Al1 La1 Pt1 Si2 [I4mm, #107]
functional: r2SCAN
unit-cell parameter a: 4.379 Å
lattice parameter c: 9.944 Å
density ρ: 7.265 g/cm^3
mean nearest-neighbour (NN) spacing: 2.609 Å

PdAuCuSn [P-1]
functional: PBEsol
unit-cell parameter a: 3.886 Å
lattice parameter b: 3.931 Å
lattice parameter c: 4.176 Å
density ρ: 12.64 g/cm^3
mean nearest-neighbour (NN) spacing: 2.760 Å
average distance from Sn to its 12 nearest neighbors: 2.828 Å

Mg2Zn2SSe3 [P3m1], -1% uniaxial strain along [11-20]
functional: r2SCAN
unit-cell parameter a: 4.052 Å
lattice parameter c: 13.34 Å
density ρ: 3.953 g/cm^3
mean nearest-neighbour (NN) spacing: 2.455 Å
shortest S–X distance (X in the first shell): 2.424 Å
distance from S to its farthest first-shell neighbor: 2.456 Å

Al2 N3 Sc1 [P-6m2, #187], uniaxial [1-100] strain of -1.5%
functional: HSE06
unit-cell parameter a: 3.437 Å
lattice parameter c: 12.73 Å
density ρ: 3.553 g/cm^3
mean nearest-neighbour (NN) spacing: 1.986 Å
shortest Al–X distance (X in the first shell): 1.970 Å
distance from Al to its farthest first-shell neighbor: 2.189 Å

Sc2 Sn1 Zn2 [Cmmm, #65]
functional: r2SCAN
unit-cell parameter a: 4.282 Å
lattice parameter b: 13.50 Å
lattice parameter c: 3.308 Å
density ρ: 5.892 g/cm^3
mean nearest-neighbour (NN) spacing: 2.681 Å

hafnium indium carbide MAX phase, at a pressure of 16 GPa
functional: r2SCAN
unit-cell parameter a: 3.214 Å
lattice parameter c: 14.32 Å
density ρ: 12.54 g/cm^3
mean nearest-neighbour (NN) spacing: 2.414 Å
shortest Hf–X distance (X in the first shell): 2.217 Å
distance from Hf to its farthest first-shell neighbor: 2.217 Å
experimental value: Hf2InC (P63/mmc) at ambient pressure: a = 3.309, c = 14.723 Å (powder), density 11.57 g/cm³ (theoretical density from lattice parameters)

Au1 Pd2 [Fm-3m, #225]
functional: r2SCAN
unit-cell parameter a: 6.115 Å
density ρ: 11.90 g/cm^3
mean nearest-neighbour (NN) spacing: 2.648 Å
average distance from Pd to its 4 nearest neighbors: 2.648 Å

AlB2N3 [I-4m2], +2.25% biaxial strain in the (110) plane
functional: r2SCAN
unit-cell parameter a: 2.721 Å
lattice parameter c: 12.16 Å
density ρ: 3.346 g/cm^3
mean nearest-neighbour (NN) spacing: 1.664 Å
shortest N–X distance (X in the first shell): 1.628 Å
distance from N to its farthest first-shell neighbor: 1.635 Å